Calculated properties

SnSiGe2 (I-42d), -2% biaxial strain in the (001) plane by GFN1-xTB (tight binding) → lowest optical phonon at the zone centre (negative if imaginary) 36.32 cm⁻¹
trigonal Ga4SeS3 (P-3m1, trigonal), P-3m1 site ordering, fraction of unlike pairs = 17% by rev-vdW-DF2 (remark: doubtful: it includes the strain energy of another functional's geometry) → energy of formation -0.7 eV/atom
spinel CdRh2O4 by DFT-r2SCAN → density 7.413 g/cm³, mean distance to the nearest neighbour 2.075 Å, lattice constant a 8.815 Å, mean distance from the Cd site to its 4 nearest neighbours 2.186 Å; vs measured: a = 8.781 Å (spinel)
tetragonal Cs2NaAuCl6 (cesium sodium gold chloride) (I4/mmm, tetragonal), (110) in-plane biaxial strain of +1.2% by MACE-MPA-0+D3(BJ) (machine-learned potential) → volume 31 Å³/atom
cubic Laves phase LuAl2 (Fd-3m) by PBEsol+D3(BJ) → bulk modulus 96 GPa
tetragonal Pb2TiSnO6 (lead titanium tin oxide) (I4mm, tetragonal) by DFT-PBEsol → calculated band gap 2.1 eV
orthorhombic BiTaTe4 (bismuth tantalum telluride) (Pmn21, orthorhombic), (001) in-plane biaxial strain of +0.8% by PBE+D3(BJ) → lattice constant a 3.885 Å, lattice constant b 7.525 Å, lattice constant c 12.59 Å, density 8.127 g/cm³, mean distance to the nearest neighbour 2.824 Å, shortest distance from Te to its first shell of neighbours 2.697 Å
tetragonal LiNbO3 (lithium niobium oxide) (P4mm, tetragonal) by PET-MAD-S 1.6 (machine-learned potential) (remark: without LO-TO splitting) → top optical phonon 782 cm-1; vs measured: LiNbO3 (R-3): highest zone-centre phonon = 738 cm⁻¹ (powder, Raman scattering)